First-principles data

| crystal | symmetry | case | theory | formation energy per atom [eV per atom] | measured |
|---|---|---|---|---|---|
| Fe4MnZr | F-43m | - | r²SCAN | -0.11 | - |
| NaTl2Cl3 | I4/mmm | - | r2SCAN+rVV10 | -1.47 | - |
| TaTiEuO6 | P312 | - | r²SCAN | -3.25 | - |
| RbTiC2O6 | P-4n2 | - | r2SCAN+rVV10 | -1.99 | - |
| IrLa2O6 | P21/c | - | r²SCAN | -2.38 | - |
| CsLiWO4 (lithium cesium tungstate) | F-43m | - | GGA-PBE | -2.29 | - |
| Pt2Ce3 | R-3 | - | r²SCAN | -0.97 | - |
| FeOCl (iron(III) oxychloride) | Pmmn | - | r2SCAN+rVV10 | -1.47 | formation enthalpy = -411 kJ/mol (powder, 298.15 K, HCl solution calorimetry) |
| OsReGd | Cmcm | - | r²SCAN | -0.22 | - |
| Mn4Fe2GaGe | P-4m2 | - | r²SCAN | -0.12 | - |
| BiFe3Ti2Sb | Fd-3m | - | GGA-PBEsol | -0.13 | - |
| SnAgY | P-62m | - | GGA-PBE | -0.61 | - |
| TiO2 | P63/mmc | - | GGA-PBE | -3.00 | TiO2 (TiO2 type): formation enthalpy = -945 kJ/mol |
| LiSc2Ir | Fm-3m | - | GGA-PBE | -0.66 | - |
| BaMgZnAs2 | I-4m2 | - | r²SCAN | -0.98 | - |
| CaHfO2(OH)2 | P21212 | - | r2SCAN+rVV10 | -2.71 | - |
| RbBaTaSe4 | P21/m | - | GGA-PBE | -1.34 | - |
| TiNi2Zn | Fm-3m | - | r²SCAN | -0.41 | - |
| BiTlOF2 | P4/nmm | - | optB86b-vdW | -1.83 | - |
| ZnIO4H | Cc | - | r2SCAN+D4 | -0.85 | - |
| AuGd2ON | I-4m2 | - | r²SCAN | -1.91 | - |
| BiAgP2S6 | R3 | - | r2SCAN+rVV10 | -0.35 | - |
| Tl4CsI5 | P4/m | - | r2SCAN+rVV10 | -0.92 | - |
| GaY | Pnma | - | r²SCAN | -0.76 | GaY (Cmcm): formation enthalpy = -140 kJ/mol (powder, high-temperature direct synthesis calorimetry) |
| ScNdRb2Se4 | R-3m | - | r2SCAN+rVV10 | -1.92 | - |
| VMnNaO4 | Pnma | - | r2SCAN+U+rVV10 | -2.31 | - |
| Al2MgSc2Si2 | C2/m | - | GGA-PBE | -0.48 | - |
| Fr3Mn2F9 | C2 | - | r2SCAN+U+rVV10 | -2.92 | - |
| Ba2P2PoS5 | P1 | - | r2SCAN+rVV10 | -1.24 | - |
| CoYC | P42/mmc | no spin | r²SCAN | -0.31 | - |
| UIn2Ba3O9 | P-3m1 | - | r²SCAN | -2.84 | - |
| Cr2ZnSe2S2 | F-43m | - | r²SCAN | -0.96 | - |